First-principles data

NaLaRuH6 [F-43m]
functional: r2SCAN meta-GGA
average volume per atom: 10.8 A^3/atom

BaSrCa2Si2O8 [P-3]
functional: the RPA on formation and cohesion (on r2SCAN's orbitals)
E_coh (RPA): 5.76 eV atom⁻¹
RPA energy of formation ΔEf: -3.26 eV atom⁻¹

zinc hexafluorotitanate (ZnTiF6) [R-3]
functional: r2SCAN meta-GGA
density ρ: 3.65 g/cm3
cohesion energy: 4.71 eV atom⁻¹

NiVO4 [C2/m]
functional: HSE06 hybrid DFT
calculated band gap: 1.53 eV

Ba2ZnAs2 [Ibam]
functional: r2SCAN+rVV10
average volume per atom: 30.2 A^3/atom
experiment: volume 30.14 Å³/atom (200 K, diffraction)

Hf4NiGa(112) surface [P4/mcc]
functional: r2SCAN meta-GGA
vacuum work function: 3.79 eV

LaNbSi [P4/nmm], nonmagnetic calculation
functional: r2SCAN meta-GGA
density ρ: 6.19 g/cm3
cohesion energy: 5.60 eV atom⁻¹
electronic density of states at the Fermi level N(EF): 0.662 per eV per atom

ZrTaN3 [Pnma]
functional: r2SCAN meta-GGA
K0: 265 GPa

BaBS3 [P1]
functional: HSE06 hybrid DFT
calculated smallest direct gap: 2.53 eV

Lu2V2O7 [C2/m]
functional: HSE06 hybrid DFT
remark: the magnetic order is undecided
net spin moment: 0.18 μ_B/atom
experiment: Lu2V2O7 (Fd-3m): net moment 0.176 μB/atom (at 5 K, by magnetisation measurements, on a polycrystal)

alpha-Si3N4 [P31c]
functional: derived from the RPA on the volume (on r2SCAN's orbitals)
mass density ρ within the random phase approximation (RPA): 3.167 g/cm3
experiment: density 3.18 g/cm³ (α, ceramic, sintered)

niobium phosphide (NbP) [I41md], (105)-oriented surface
functional: r2SCAN meta-GGA
specific surface energy: 2.34 J m-2

FeB-type zirconium monogermanide(211) surface
functional: r2SCAN meta-GGA
specific surface energy: 1.49 J m-2

MnV2O5 [Cmcm]
functional: HSE06 hybrid DFT
average volume per atom: 11.3 A^3/atom

SrLaMgTaO6 [Pc]
functional: r2SCAN meta-GGA
shear modulus G: 83 GPa
tensile modulus: 210 GPa

Ag [Fm-3m]
functional: r2SCAN meta-GGA
K0: 103 GPa
experiment: bulk modulus 103.6 GPa (fcc, 298 K)

MgSn2O3 [Pnma]
functional: HSE06 hybrid DFT
Young's modulus E from the HSE06 hybrid functional: 73 GPa
shear modulus G: 30 GPa
bulk modulus: 44 GPa
ΘD: 308.3 K

Ti2Fe4Al3 [P-3m1]
functional: r2SCAN meta-GGA
K0: 153 GPa

MgCd2Te3 [Cc]
functional: HSE06 hybrid DFT
calculated smallest direct gap: 2.15 eV
calculated band gap with SOC: 1.86 eV

Hf3ZnO [Cmcm]
functional: r2SCAN meta-GGA
average volume per atom: 16.2 A^3/atom

Ga2SiTe [I-42d]
functional: HSE06 hybrid DFT
calculated smallest direct gap: 1.57 eV

BaGaSi5O2N7 [P1]
functional: AFQMC on the volume (with the RPA's size correction)
bulk modulus K calculated with AFQMC: 152.8 GPa
equilibrium volume V0 from auxiliary-field QMC: 12.39 A^3/atom
AFQMC volume correction: 0.1 %

Nb2FeAl3 [P63/mmc], (10-10) surface
functional: r2SCAN meta-GGA
vacuum work function: 4.13 eV

potassium aurate (KAuO2) [Pmmm], (011)-oriented surface
functional: r2SCAN meta-GGA
specific surface energy: 0.31 J m-2

Cd3Te2S(01-13) surface [P3m1]
functional: r2SCAN+rVV10
specific surface energy: 0.42 J m-2

TiV2C2 [Immm]
functional: r2SCAN meta-GGA
shear modulus G: 149 GPa
tensile modulus: 363 GPa

Nd3Ni2Al5 [P4/mbm]
functional: r2SCAN+DMFT at 600 K with a fixed double counting, paramagnetic
remark: 4f levels left out; 4f moments left out
PM-state E_gap (DMFT): 0.0 eV
mass renormalisation factor within DMFT: 1.05
Sommerfeld constant per formula unit calculated within DMFT: 5.6 mJ/(mol K²)
maximum DMFT instantaneous local moment √⟨m_z²⟩: 0.97 μ_B
maximum single-axis long-lived local moment of the paramagnetic phase from DMFT: 0.01 μ_B

wolframite-type magnesium tungstate
functional: r2SCAN meta-GGA
density ρ: 6.89 g/cm3
decomposition energy (negative if stable): -99 meV per atom
cohesion energy: 6.16 eV atom⁻¹
experiment: density 6.8 g/cm³ (monoclinic)

Ti3Zn2(105) surface [I4/mmm]
functional: r2SCAN meta-GGA
specific surface energy: 1.86 J m-2

BaLaZnRuO6 [P1]
functional: r2SCAN meta-GGA
shear modulus G: 59 GPa
tensile modulus: 156 GPa

hexagonal gallium phosphide
functional: the relaxation of a second structure type (r2SCAN+rVV10)
DFT-calculated bandgap Eg of the NaCl-type polymorph: 0.00 eV

Sr4Ge3O10 [Cmce]
functional: r2SCANh
calculated band gap: 5.27 eV